Computed values

- beta-Cr2N, -1.6% uniaxial strain along [0001]: LDA electronic density of states near the Fermi level (within about 0.2 eV) 1.006 states/eV per atom
- rock-salt BaO (Fm-3m): LDA cell volume per atom 20.3 Å³ per atom
- Cu3Co (Cmmm): HSE06 computed band gap E_g 0.00 eV
- WNi4Ag3 (I4/mmm): r²SCAN+rVV10 cell volume per atom 13.4 Å³ per atom
- SrHOCl (P63mc): HSE06 computed direct band gap 6.554 eV, E − E(C2/m) -5.27 meV/atom
- TaNbVN3 (P3m1), +1.5% biaxial strain in the (0001) plane: HSE06 computed band gap E_g 0.00 eV
- Cd6Se5S (P-62m): PBEsol electronic density of states near the Fermi level (within about 0.4 eV) 0.151 states/eV per atom
- ZnHg2S3 (P-3m1): rVV10 (remark: doubtful: it includes the strain energy of another functional's geometry) enthalpy of formation -0.23 eV atom⁻¹
- HfSn2Se3S3 (R3): rev-vdW-DF2 enthalpy of formation -0.73 eV atom⁻¹
- Sn2InCu9 (P-6m2): PET-OMat-S (machine-learned potential) enthalpy of formation 0.27 eV atom⁻¹
- SmKTe2 (R-3m): PBEsol enthalpy of formation -1.28 eV atom⁻¹
- TiZrTe4 (P2/m), -1.2% biaxial strain in the (100) plane: mBEEF (remark: doubtful: the average over energy may be far from the value at the Fermi level itself, and can even change the other way) electronic density of states near the Fermi level (within about 0.2 eV) 0.302 states/eV per atom
- PbAl2ZrO6 (R32): MACE-MPA-0 (machine-learned potential) cell volume per atom 10.9 Å³ per atom
- Sn4Ir3 (R-3m): optPBE-vdW cell volume per atom 21.2 Å³ per atom
- VGe2 (I4/mmm): vdW-DF3-opt1 electronic density of states near the Fermi level (within about 0.2 eV) 0.435 states/eV per atom, mean magnitude of the group velocity on the Fermi surface 4.784 10⁵ m/s, G_VRH 108.5 GPa, Hill Young's modulus E_H 258.6 GPa, elastic stiffness coefficient c11 224.1 GPa, elastic stiffness coefficient c12 120.4 GPa
- Sn4Ge2S3Te3 (P2/m), at 4.5 GPa: r2SCAN cell volume per atom 25.1 Å³ per atom
- HIrS2 (Pmn2_1): RPA@r²SCAN enthalpy of formation -0.37 eV atom⁻¹
- Rb2NaSmCl6 (Fm-3m), on the lattice of Cs2NaSmCl6: SCAN+rVV10 electronic density of states near the Fermi level (within about 0.2 eV) 0.900 states/eV per atom, spin polarization near E_F 100 %, largest single-site spin moment (m_max) 5.065 μB
- La2ScAlO6 (P-6m2): HSE06 CBM effective mass 0.55 m_e
- NbTaAl2O8 (Pnc2), at 12 GPa: vdW-DF-C09 computed direct band gap 3.065 eV
- AlIn7Sb8 (Amm2), -1% uniaxial strain along [010]: r²SCAN0 computed direct band gap 1.504 eV, strain-induced change in total energy 0.773 meV/atom, uniaxial stress (tension positive) -0.738 GPa
- MgCaRb2Sb2 (P-4m2), on the lattice of Rb2CaMgBi2: DD-RSH-CAM computed band gap E_g 1.75 eV
- AgK5O2Po (P4/mmm): HISS lowest zone-centre optic mode frequency (negative when imaginary) 60.38 cm^-1
- GaMo2C MAX phase (P6_3/mmc): r2SCAN lattice parameter a 3.063 angstrom, unit-cell edge length c 13.07 angstrom, ρ_calc 8.557 g/cc, average nearest-neighbor distance 2.275 angstrom, shortest center-to-vertex distance in the Mo coordination polyhedron 2.117 angstrom, longest Mo–neighbour distance in the first coordination sphere 2.117 angstrom; vs expt.: a = 3.01, c = 13.18 Å (powder), density = 8.79 g/cm³ (theoretical density from lattice parameters)
- Zr2LaKO6 (P4/mmm): PBEsol (remark: without LO-TO splitting) highest optical phonon frequency at Γ 757 cm^-1
- SnGa2In2O8 (C2/m): MACE-MPA-0 (machine-learned potential) (remark: doubtful: it relaxed to a cell whose proportions differ from the given one's by over 8%) cell volume per atom 13.2 Å³ per atom
- CdPb5Se3Te3 (P3m1), -3% biaxial strain in the (11-20) plane: PBEsol (remark: doubtful: the gap is so narrow that the bands may be inverted) CBM effective mass 0.15 m_e
- Hg2CaGe (Fm-3m): SCAN (remark: doubtful: it includes the strain energy of another functional's geometry) enthalpy of formation -0.33 eV atom⁻¹
- Ga4N3P (R3m), at 8 GPa: r2SCAN ΔV/V -4.757 %
- FeB2 (P6/mmm): vdW-DF-cx+SOC net magnetization 0.19 μB per atom
- Al (P6/mmm): HSE06 electronic density of states near the Fermi level (within about 0.2 eV) 0.394 states/eV per atom, mean magnitude of the group velocity on the Fermi surface 15.24 10⁵ m/s
- NiFe5Cr (R3m): PBEsol electronic density of states near the Fermi level (within about 0.2 eV) 1.451 states/eV per atom, spin polarization near E_F 1.83 %, largest single-site spin moment (m_max) 1.708 μB